Calculations on Al4P2AsSb [P3m1, No. 156] with r²SCAN yield a cell length a of 4.017 angstrom and a cell parameter along the c axis of 13.27 angstrom.

Calculations on a Eu-for-Sr substitution (next to 6 As and 6 Cu) in Sr3Cu2Fe2As4 [P-3m1, No. 164] (1 in 9) with GGA-PBEsol yield a cell length a of 4.080 angstrom, a cell parameter along the c axis of 15.63 angstrom, an average distance from the dopant site to its 12 nearest neighbors of 3.176 angstrom and a ΔV_atom/V_atom of -0.661 %.

Calculations on a Ta-for-Mo substitution in wolframite-type magnesium molybdate [P2/c, No. 13] (1 in 4) with r²SCAN yield a cell length a of 4.681 angstrom, a b-axis lattice constant of 5.717 angstrom, a cell parameter along the c axis of 4.934 angstrom, an average distance from the dopant site to its 4 nearest neighbors of 1.923 angstrom and a ΔV_atom/V_atom of 1.313 %.

Calculations on a F-for-O substitution in Ba2LaIrO6 [R-3, No. 148] (1 in 18) with r²SCAN yield a cell length a of 6.073 angstrom, a cell parameter along the c axis of 14.88 angstrom, a mean dopant–nearest-neighbour distance of 2.132 angstrom and a ΔV_atom/V_atom of 0.693 %.

With r²SCAN, we obtain for Mn substituting for Sn in rock-salt SnTe [Fm-3m] (1 in 16) a cell length a of 6.339 angstrom, an average distance from the dopant site to its 6 nearest neighbors of 3.025 angstrom and a ΔV_atom/V_atom of -1.475 %.

Calculations on ZrTiSn2S8 [P2/m, No. 10] with r2SCAN+D3(BJ) yield a cell length a of 6.323 angstrom, a b-axis lattice constant of 3.597 angstrom and a cell parameter along the c axis of 11.71 angstrom.

Calculations on an As-for-P substitution in LaTiPO [P4/nmm, No. 129] (1 in 8) with r²SCAN yield a cell length a of 4.106 angstrom, a cell parameter along the c axis of 9.008 angstrom, an average distance from the dopant site to its 4 nearest neighbors of 2.576 angstrom and a ΔV_atom/V_atom of 0.546 %.

Calculations on a Lu-for-W substitution (site 2 of 2) in monoclinic tungsten trioxide [P21/c, No. 14] (1 in 8) with r²SCAN yield a cell length a of 7.725 angstrom, a b-axis lattice constant of 7.796 angstrom, a cell parameter along the c axis of 10.78 angstrom, an average distance from the dopant site to its 6 nearest neighbors of 2.142 angstrom and a ΔV_atom/V_atom of 6.456 %.

Calculations on P substituting for O (site 1 of 4) in K3V5O14 [P31m] (1 in 28) with r²SCAN yield a cell length a of 8.660 angstrom, a cell parameter along the c axis of 5.289 angstrom, a mean dopant–nearest-neighbour distance of 2.189 angstrom and a ΔV_atom/V_atom of 4.801 %.

Calculations on a Te-for-I substitution in SrAcO2I [I4mm, No. 107] (1 in 5) with r²SCAN yield a cell length a of 4.321 angstrom, a cell parameter along the c axis of 13.67 angstrom, an average distance from the dopant site to its 22 nearest neighbors of 4.065 angstrom and a ΔV_atom/V_atom of -1.125 %.

With r²SCAN, we obtain for Nb4N5 [I4/m, No. 87] a cell length a of 6.883 angstrom and a cell parameter along the c axis of 4.276 angstrom. In experiments on Nb4N5 (I4/m), a = 6.873, c = 4.298 Å (diffraction).

With r²SCAN, we obtain for PtAg3 [P-6m2, No. 187] a cell length a of 2.828 angstrom and a cell parameter along the c axis of 9.563 angstrom.